Calculated properties

Q: What does PBE+D3(BJ) give for AlB7N8 (Pmm2)?
A: The ΔHf is -1.10 eV atom⁻¹.

Q: What does revPBE give for wurtzite boron nitride (+2.4% [1-100] uniaxial strain, lateral dimensions fixed)?
A: The harmonic mean of the directional hole effective masses is 0.696 m_0, the strain-induced change in total energy is 9.255 meV per atom and the uniaxial stress σ (positive in tension) is 20.38 GPa.

Q: What does SevenNet-l3i5 (machine-learned potential) give for In3NPAs (P3m1)?
A: The elastic constant C44 is 24.43 GPa, the Poisson's ratio (Voigt–Reuss–Hill average) is 0.312, the polycrystalline longitudinal sound velocity is 4.231 km s⁻¹, the polycrystalline transverse sound velocity is 2.209 km s⁻¹ and the Debye temperature (elastic) is 256.4 K.

Q: What does PBEsol give for In (Pm-3m)?
A: The electronic density of states near the Fermi level (within about 0.2 eV) is 0.534 states/eV per atom and the mean Fermi speed is 13.46 10⁵ m/s.

Task: estimate the PBE result for Pb8NaK3 (P3m1).
Answer: average volume per atom 35.5 Å^3/atom

Q: What does MACE-MPA-0 (machine-learned potential) give for MnPtAgSn (F-43m) (remark: without LO-TO splitting)?
A: The highest-frequency Γ mode without LO–TO splitting is 152 cm⁻¹.

Q: What does GLLB-SC give for AlBN2 (P3m1)?
A: The CBM effective mass is 0.49 m_0.

Q: What does PBEsol give for strontium hafnate (R3m) (remark: without LO-TO splitting)?
A: The highest-frequency Γ mode without LO–TO splitting is 598 cm⁻¹.

Task: estimate the LDA result for Ir2NbHfO8 (C2/m) (ε_[001] = +2%, uniaxial).
Answer: electronic density of states near the Fermi level (within about 0.4 eV) 0.319 states/eV per atom

Experimentally, unstrained NaNbO3 (Pbcm) has a smallest direct gap of 4.45 eV (295 K, spectroscopic ellipsometry).
Q: What does HSE06@PBE give for sodium niobate (R3m) ([1-100]–[11-20] shear strain: +2.25%)?
A: The calculated direct band gap is 4.934 eV.

Experimentally, Sn (Fd-3m) has a = 6.49 Å (α (grey, cubic)).
Task: estimate the PBEsol result for α-tin (Fd-3m).
Answer: mean distance to the closest neighbouring atom 2.834 Å, lattice parameter along the a axis 6.545 Å and ⟨d⟩ from the Sn site to its 4 NNs 2.834 Å

Q: What does PET-OMat-S (machine-learned potential) give for FeAgC2O6 (R-3) (remark: not the ground state)?
A: The min. optical phonon freq. at Γ (imag. as negative) is 94.20 cm⁻¹.